DFT results

compound; symmetry; system; functional; remark; result; measured
Ta2HfC3; Immm; -; SG4; -; mean atomic volume 11.3 Å3/atom; -
Mg3NSb; Pm-3m; at 10 GPa; HSE06; -; calculated VBM–CBM gap 1.55 eV; Mg3NSb (Pm-3m): smallest direct gap = 1.3 eV (film, 295 K, optical absorption onset)
ScZr4Tl; Cmmm; -; HSE06; -; mean atomic volume 23.3 Å3/atom; -
InSnSb2; R-3m; -; r²SCAN; -; mean atomic volume 28.6 Å3/atom; -
V2PtSi2; Immm; on the lattice of V2NiSi2; r²SCAN+rVV10; -; D(E) averaged from about 0.2 eV below to about 0.2 eV above E_F 0.474 states/eV per atom; -
HfTaF6; Fm-3m; -; vdW-DF3-opt2; doubtful: a missing or small moment may come from starting with too little spin, or none; enthalpy of formation -2.89 eV atom⁻¹; -
CuSn2; C2/m; on the lattice of AgSn2; PBEsol; -; electrical resistivity at 300 K 24.8 micro-ohm cm; -
In2Ti2O7; C2/m; -3% biaxial strain in the (001) plane; MACE-MPA-0 (machine-learned potential); -; mean atomic volume 13.8 Å3/atom; -
Cd6SeTe5; R3; -; MACE-MPA-0+D3(BJ) (machine-learned potential); -; "c44 9.03 GPa; ν_H 0.370; v_L (polycrystal) 3.079 km/s; polycrystalline shear wave velocity 1.396 km/s; elastic-constant Debye temperature T_D 144.8 K"; -
InVO4; Cmcm; +1.5% shear strain between [010] and [001]; G0W0+BSE; -; "binding energy E_b of the lowest-energy direct exciton 1.109 eV; lowest bright exciton energy 4.455 eV; n at 589 nm including e–h interaction 2.020"; -
ScCd3AlO6; R3m; -; MACE-MPA-0 (machine-learned potential); -; mean atomic volume 13.8 Å3/atom; -
W4Pt; R-3m; on the lattice of V4Pt; PBEsol; -; "D(E) averaged from about 0.2 eV below to about 0.2 eV above E_F 0.751 states/eV per atom; orientationally averaged unscreened plasma frequency 6.121 eV; ħω_p,ab 5.610 eV; directionally averaged resistivity–mean free path product 7.066 10⁻¹⁶ Ω m²; product of resistivity and electron mean free path in the ab plane 8.172 10⁻¹⁶ Ω m²; ρ_0 × λ (∥ c) 5.561 10⁻¹⁶ Ω m²"; -
MgCdSnS3; P3m1; -; PBEsol; -; frequency of the lowest Γ-point optical mode (negative values denote imaginary frequencies) 67.34 cm^-1; -
cubic MgO2; -; -1% biaxial strain in the (001) plane; optB88-vdW; -; "E_strained − E_unstrained 1.049 meV atom⁻¹; average in-plane stress (tensile positive) -2.812 GPa"; -
AlGe2Sb; I-42d; +0.8% biaxial strain in the (001) plane; r²SCAN; without LO-TO splitting; highest Γ-point phonon frequency 363 cm^-1; -
Zr2As; I4/mmm; -; HSE06; -; compression modulus 129 GPa; -